cubic SrSiN₂ [No. 227]; r2SCAN+rVV10; formation energy from the elements: -1.1 eV atom⁻¹
tetragonal YZnAsO [No. 129]; HSE; calculated electronic band gap: 1.8 eV; vs measured: band gap = 1.9 eV (optical)
KMnF4 [Cmc21]; r2SCAN+U; volume per atom: 15 Å³/atom; vs measured: KMnF4 (P21/c): volume = 14.23 Å³/atom (diffraction)
η-UO₃; HSE; calculated lowest direct bandgap: 3.78 eV; vs measured: UO3 (P21): band gap = 2.17 eV (experimental value quoted from Idriss)
tetragonal Rb₂CrBr₄ [No. 139]; r2SCAN+U; theoretical density: 3.34 g/cm³; E_hull (compound itself excluded from the hull): 19 meV per atom
orthorhombic DyMnO₃ [No. 62]; r²SCAN; formation energy from the elements: -3.1 eV atom⁻¹
trigonal CaBePH [No. 156]; diffusion Monte Carlo on cohesion (with LDA's fixed nodes); diffusion Monte Carlo cohesive energy: 3.59 eV atom⁻¹
orthorhombic NaSc(CN₂)₂ [No. 60]; r²SCAN; volume per atom: 13 Å³/atom
tetragonal Hf₂MnIr [No. 123]; r²SCAN; formation energy from the elements: -0.6 eV atom⁻¹
tetragonal Rb₂VRu₃As₄ [No. 132], NSP calculation; r2SCAN+rVV10; volume per atom: 22 Å³/atom
AgTaCl7 [P1]; r2SCAN+rVV10; volume per atom: 25 Å³/atom
monoclinic Lu₂ZnPtO₆ [No. 14]; r²SCAN; volume per atom: 11 Å³/atom
tetragonal AcGa₂Si₂ [No. 139]; r²SCAN; compression modulus: 74 GPa
monoclinic NaNdFeWO₆ [No. 4]; r2SCAN+U; theoretical density: 6.89 g/cm³; E_hull (compound itself excluded from the hull): -15 meV per atom
cubic Ru₂P [No. 225]; r²SCAN; theoretical density: 9.25 g/cm³; cohesive energy per atom: 5.69 eV atom⁻¹; DOS at the Fermi level: 1.20 per eV per atom; vs measured: Ru2P (Pnma): density = 9.855 g/cm³ (x-ray)
trigonal BaZnS₂ [No. 152]; HSEsol; total magnetic moment per atom: 0.0 μB/atom
ScMgSi [Pnma]; r²SCAN; theoretical density: 2.83 g/cm³; E_hull (compound itself excluded from the hull): 81 meV per atom; cohesive energy per atom: 3.98 eV atom⁻¹; DOS at the Fermi level: 0.54 per eV per atom
tetragonal Cs₂NaMnF₆ [No. 139]; r2SCAN+U; calculated electronic band gap: 1.7 eV
rhombohedral CuFe₃O₆ [No. 146]; r2SCAN+U; elastic shear modulus: 92 GPa; Young's modulus: 240 GPa
Ba3Zr2Os2O12 [P63/mmc]; r²SCAN; volume per atom: 15 Å³/atom
monoclinic Ba₃Er₂O₆ [No. 12]; HSE (remark: 4f levels left out); calculated electronic band gap: 4.0 eV
orthorhombic Cs₂NaFe₃As₄ [No. 72]; r²SCAN; highest magnetic moment on any atom: 3.75 Bohr magnetons; μ_0M_s: 0.60 T
CaMnGe [P4/nmm]; GGA-PBE; volume per atom: 21 Å³/atom; vs measured: volume = 21.53 Å³/atom (diffraction)
rhombohedral Bi₂Th₅S₁₃ [No. 166]; r2SCAN+rVV10; formation energy from the elements: -1.7 eV atom⁻¹
cubic CsBaPtAu [No. 216]; r²SCAN; total magnetic moment per atom: 0.0 μB/atom
tetragonal RbMgAs [No. 129]; HSE; calculated electronic band gap: 1.8 eV
K2RuO4 [Pnma]; r²SCAN; formation energy from the elements: -1.5 eV atom⁻¹
tetragonal KCoO₂ [No. 122], element: Co; r2SCAN+U (U by linear response); Eg (r2SCAN with its own linear-response U, no V): 2.68 eV
tetragonal BiCrO₃ [No. 122]; PBE+U; highest magnetic moment on any atom: 2.14 Bohr magnetons; μ_0M_s: 0.42 T; absolute DOS spin polarization at EF: 82 %; energy change from FM to the most stable non-FM ordering: 87 meV per magnetic atom; vs measured: BiCrO3 (C2/c): saturation moment per atom = 0.01 μB (in a saturating field, approximate weak net moment of antiferromagnet, below 120 K); BiCrO3 (C2/c): ordered moment = 2.55 μB (for Cr, by neutron diffraction)
cubic Cs₂ZnMnF₆ [No. 225]; r²SCAN; compression modulus: 75 GPa
monoclinic GdCuAs₂ [No. 11]; r²SCAN; theoretical density: 8.05 g/cm³; cohesive energy per atom: 4.33 eV atom⁻¹; DOS at the Fermi level: 0.17 per eV per atom
Fr2PdBr2Cl2 [Cmmm]; r2SCAN+rVV10; calculated lowest direct bandgap: 1.76 eV